| formula | symmetry | system | method | remark | volume [Å³/atom] | measured |
|---|---|---|---|---|---|---|
| AgK5O2Te | No. 123 | - | MACE-MPA-0 (machine-learned potential) | - | 31 | - |
| Cd2MgPbSe6Zn2 | No. 8 | - | WC | doubtful: this method may have relaxed the cell to another structure than the given one | 26 | - |
| D022-GaMn3 | - | -1% [001] uniaxial strain | PET-OMat-S (machine-learned potential) | - | 12 | - |
| MgPt3Ti2 | No. 123 | - | DFT-PBEsol | - | 15 | - |
| cesium silver bismuth bromide double perovskite | - | (001) plane strained biaxially by +1.5% | DFT-r2SCAN | - | 37 | - |
| Sr3CaS4 | Cmmm | - | DFT-PBEsol | - | 26 | - |
| Hf2WIn | P4/mmm | - | SCAN+rVV10 | - | 19 | - |
| Mo4N3 | I4/mmm | - | HISS | - | 11 | - |
| MgScSe2 | No. 123 | - | DFT-r2SCAN | - | 21 | - |
| cadmium selenide | No. 160 | - | DFT-PBEsol | - | 28 | CdSe (P63mc): volume = 28.05 Å³/atom (diffraction) |
| molybdenum triselenide | No. 204 | - | DFT-HSE06 | - | 21 | - |
| CuOScSe | No. 129 | - | SCAN+rVV10 | - | 15 | - |
| perovskite-type BRh3Sm | - | - | DFT-PBEsol | - | 15 | volume = 14.76 Å³/atom (diffraction) |
| Sc2MgZn | P4/mmm | - | DFT-r2SCAN | - | 21 | - |
| ZrNb3C4 | Cmmm | - | HSE03 | - | 11 | - |
| SeS | P1 | - | HSE06+D3 | - | 29 | - |